Computed values

Within SevenNet-l3i5 (machine-learned potential), B2 LiPd is found to have a Hill-averaged shear modulus G_H of 19.69 GPa, a Hill-averaged Young's modulus of 53.31 GPa, a ΔE (vs. P-6m2 phase) of 3.00 meV per atom, a Voigt-Reuss-Hill Poisson ratio ν_VRH of 0.354, a longitudinal wave velocity of the polycrystalline aggregate of 3.539 km s⁻¹ and a transverse elastic wave velocity in the polycrystal of 1.682 km s⁻¹.

Within SevenNet-l3i5 (machine-learned potential), DyBi2O4F [No. 123] is found to have a volume per atom of 16.0 A^3/atom.

Ni (spins antiparallel between neighbouring (111) planes) was studied in PW91 (remark: doubtful), where its density of states within about 0.4 eV of the Fermi energy equals 2.091 states/eV per atom.

Within PBEsol, ordered AlSb0.25P0.75 [No. 215] is found to have a volume per atom of 22.5 A^3/atom.

MnGa4 [Im-3m] (+1.2% biaxial strain in the (001) plane) was studied in PBEsol, where its volume per atom equals 17.2 A^3/atom.

Within PBE, FeNiB2 [Amm2] is found to have a formation energy of -0.33 eV/atom.

AlInSb2 [Ima2] was studied in LDA, where its formation energy equals -0.12 eV/atom.

Within TPSS, TiNiCu2Al8 [No. 89] is found to have a density of states within about 0.4 eV of the Fermi energy of 0.443 states/eV per atom.

Sc2Ge2Se5 [No. 164] was studied in r2SCAN, where its calculated band-gap energy equals 0.99 eV.

Within LDA, ordered Sn0.25Si0.75C [No. 38] is found to have an electron effective mass m* of 0.29 mₑ.

Within WC, Ba2LaCu3O7 [No. 47] ((001)-plane biaxial strain: -0.8%) (remark: doubtful) is found to have a density of states within about 0.4 eV of the Fermi energy of 0.349 states/eV per atom.

Within r2SCAN, LuPdGe [No. 186] is found to have a calculated band-gap energy of 0.00 eV.

Cr3Nb3Si2 [No. 155] was studied in MACE-MPA-0 (machine-learned potential), where its bulk elastic modulus equals 209 GPa.

ordered CdS0.5Se0.5 [No. 115] (uniaxial strain ∥ [100]: +2%) was studied in Stillinger-Weber (force field), where its lowest Γ-point phonon frequency excluding acoustic modes (imaginary reported as negative) equals 116.3 cm⁻¹.

Experiment gives TaN (P6/mmm) a volume of 11.31 Å³/atom (diffraction). Within PBEsol, delta-TaN is found to have a volume per atom of 10.5 A^3/atom.

Within PET-OMat-S (machine-learned potential), 4H-Ge [No. 194] ((0001)-plane biaxial strain: +2.4%) is found to have a strain energy per atom of 11.18 meV per atom and an average in-plane stress (σ_xx + σ_yy)/2 (tensile > 0) of 2.975 GPa.

Within PBE, ordered Cs0.5Li0.5Cl0.5I0.5 [No. 160] is found to have a formation energy of -1.58 eV/atom.

Within PBEsol, Pt3NiGe2Si2 [Pm] (-3% biaxial strain in the (001) plane) is found to have a density of states within about 0.2 eV of the Fermi energy of 0.320 states/eV per atom, a strain energy per atom of 21.88 meV per atom and an average in-plane stress (σ_xx + σ_yy)/2 (tensile > 0) of -7.948 GPa.

Within PET-OMat-S (machine-learned potential), HfWTi2O8 [C222] (+3% biaxial strain in the (001) plane, other dimensions held) is found to have a strain energy per atom of 25.46 meV per atom and an average in-plane stress (σ_xx + σ_yy)/2 (tensile > 0) of 10.02 GPa.

S [No. 154] (at a pressure of 1 GPa) was studied in PBE+D4, where its calculated smallest direct gap equals 1.771 eV.

Within LDA, In6Sb5N [No. 157] is found to have a calculated band-gap energy of 0.00 eV.

ThAu2Al2 [P4/nmm] (+1.5% biaxial strain in the (110) plane) was studied in PBEsol (remark: without LO-TO splitting), where its highest Γ-point phonon frequency equals 336 cm⁻¹.

Within r2SCAN, ordered Ti0.5Zr0.5O2 [No. 88] (remark: doubtful: it includes the strain energy of another functional's geometry) is found to have a ΔE (vs. R-3m phase) of -178.5 meV per atom.

AlB7N8 [No. 35] was studied in PBE0@PBE, where its calculated smallest direct gap equals 6.157 eV.